pyrochlore Ca₂Sb₂O₇ was studied in r2SCAN meta-GGA, where its calculated band-gap energy equals 0.56 eV. Experimentally, Ca2Sb2O7 (Imma) has an optical gap of 4.5 eV (from a Tauc plot, at an unstated temperature, by diffuse reflectance, on a powder). Within AMSET, without screening, in r2SCAN with spin-orbit coupling, RbSn [I41/acd] (temperature: 600, carriers: holes, doping: 19) is found to have a hole mobility at 600 K (AMSET) of 4 cm²/Vs, a Seebeck coefficient calculated with AMSET at 600 K and a hole concentration of 10¹⁹ cm⁻³ of 349 μV/K and a maximum p-type power factor at 600 K from AMSET of 1.1 μW/(cm K²). Within r2SCAN meta-GGA, Ho2Pt5Si2 [P4/mmm] is found to have a K_0 of 174 GPa. Ni3PtAl4 [P4/mmm] was studied in r2SCAN meta-GGA, where its atomic volume equals 12.4 A^3/atom. Within full matrix elements in PBEsol, on HSE06's bands, Mg₂HgTe₃ [No. 9] is found to have an electron mobility calculated with full electron–phonon matrix elements of 450 cm²/Vs. SiSeS [No. 14] was studied in r2SCAN meta-GGA, where its electronic part of the relative permittivity at the r²SCAN level equals 4.85. Within HSE06+D3, Ag₂SnTeS₂ [No. 36] is found to have a formation energy from the elements of -0.22 eV atom⁻¹. Within HSE06 hybrid DFT, Sr₂Zn₃O₅ [No. 71] is found to have a min[E_CB2(k) − E_CB1(k)] for k near the CBM (HSE06, up to 5 eV) of 2.56 eV and a HSE06 mean effective mass m* of the heavier charge carrier of 1.315 m₀. Within r2SCAN+U, Y₃VO₆ [No. 206] is found to have a wavenumber of the softest optical phonon of -196 cm^-1. Rb₂AgRhCl₆ [No. 164] was studied in r2SCAN+rVV10, where its K_0 equals 15 GPa. Within the Boltzmann equation for a metal (on r2SCAN's electron-phonon coupling, with PBEsol's spin-orbit correction), Y₃Te₄ [No. 55] is found to have an electron mean free path λ (300 K) of 8.8 nm, a phonon-limited electrical resistivity at 300 K of 61.02 micro-ohm cm, a r2SCAN resistivity of a square wire of width 8 nm at 300 K, including any spin-orbit correction of 59.7 micro-ohm cm, a Drude momentum relaxation time of electrons at 300 K in r2SCAN, with any spin-orbit coupling correction included of 17.5 fs, a r2SCAN electrical resistivity anisotropy ratio (max/min, including any SOC correction) of 3.04 and an electrical resistivity due to phonon scattering at 300 K in the direction of highest conductivity (r²SCAN plus any spin-orbit coupling correction) of 33.74 micro-ohm cm. Within r2SCAN meta-GGA, Sr₃Al₃N₅ [No. 2] is found to have an atomic volume of 14.7 A^3/atom. Within r2SCAN, from the optical spectrum, Nb₃C₂ [No. 70] is found to have a free-carrier plasma frequency ω_p of 2.83 eV. Ag₂ZnSiTe₄ [No. 82] was studied in phonons at Γ and the response to a field (r2SCAN+rVV10), where its static dielectric constant used in AMSET equals 11.1 and its effective phonon energy for polar optical scattering equals 21 meV. Within r2SCAN meta-GGA, MnFeSi [P-3m1] is found to have a net magnetization of 0.00 Bohr magnetons per atom. the AlZr₄Se₈(100) surface [No. 216] was studied in r2SCAN meta-GGA, where its WF equals 4.27 eV. La2ZnO4 [Cmce] was studied in r2SCAN meta-GGA, where its electronic part of the relative permittivity at the r²SCAN level equals 4.72. Within HSE06 hybrid DFT, In₅P₃S₃ [No. 25] is found to have a calculated band-gap energy of 1.73 eV. Within r2SCAN+rVV10, NbSb₃O₇ [No. 2] is found to have an atomic volume of 16.0 A^3/atom. HgInPSe [No. 160] was studied in HSE06 hybrid DFT, where its 300 K lattice thermal conductivity (LTC) along a from the Peierls–Boltzmann equation using HSE06 equals 3.42 W m-1 K-1, its κ_ph,b (300 K, HSE06 BTE) equals 3.42 W m-1 K-1, its HSE06 κ_ph(300 K) along the crystallographic c axis from the Peierls–Boltzmann equation equals 2.04 W m-1 K-1, its phonon MFP at 50% of cumulative κ_L at 300 K from the HSE06 Boltzmann transport equation equals 21.3 nm, its isotopically pure mean κ_L at 300 K (HSE06, BTE) equals 2.97 W m-1 K-1 and its 4ph share of the total scattering rate of heat-carrying phonons at 300 K (HSE06 phonon BTE) equals 29.3 %. Within r2SCAN meta-GGA, double perovskite Cs₂NaInF₆ is found to have a crystal density of 4.90 g/cm3, a decomposition energy ΔE_d (compound minus competing phases) of -42 meV per atom and a cohesive energy of 4.03 eV atom⁻¹. Experimentally, it has a density of 4.87 g/cm³ (K2NaCrF6 type, X-ray density). Within the Bethe-Salpeter equation for an X-ray absorption spectrum (on r2SCAN's bands), Cu₂ZnGeSe₂S₂ [No. 5] is found to have a BSE-calculated cross-section σ at the first peak of the sulfur K-edge NEXAFS spectrum of 0.18 Mb. Within Boltzmann equation in the hybrid HSE06, Ba₆ZrO₈ [No. 225] (temperature: 300) is found to have an average κ_L at 300 K (HSE06, BTE) of 1.67 W m-1 K-1, a smallest principal value of the HSE06 BTE lattice thermal conductivity tensor at 300 K of 1.67 W m-1 K-1, a highest-to-lowest directional ratio of lattice thermal conductivity κ_l at 300 K obtained by solving the BTE with HSE06 of 1.00, an average phonon linewidth as a percentage of frequency at 300 K from a BTE calculation at the HSE06 level of 6.70 % and a fractional contribution of the wave-like channel to κ_ph at T = 300 K (BTE, HSE06 force constants) of 24.00 %. Within rev-vdW-DF2, Sr₃Ir [No. 63] is found to have a calculated band-gap energy of 0.00 eV.